Simulation summary

Formula, Symmetry, Theory, V/N [Å³ per atom], experimental value
Rb3Ti3O(PO4)3(P2O7), Pca21, DFT (r2SCAN), 13.9, -
Co3LuB2, P6/mmm, BEEF-vdW, 10.8, volume = 10.77 Å³/atom (diffraction)
europium, Im-3m, DFT (LDA), 34.7, -
Heusler MnRh2Ge, -, r2SCAN+D4, 13.6, -
bixbyite dysprosium(III) oxide, -, r2SCAN0, 14.7, volume = 15.01 Å³/atom (diffraction)
delafossite silver gallate, R-3m, "PBEsol, at 300 K with vibrations, on the crystal relaxed again in that", 12.1, "AgGaO2 (Pna21): volume = 13.59 Å³/atom (293 K, diffraction)"
Zn2CaN2, P-3m1, r2SCANh, 12.2, -
InYBa2Se5, Cmc2_1, DFT (r2SCAN), 30.4, "volume = 29.37 Å³/atom (153 K, diffraction)"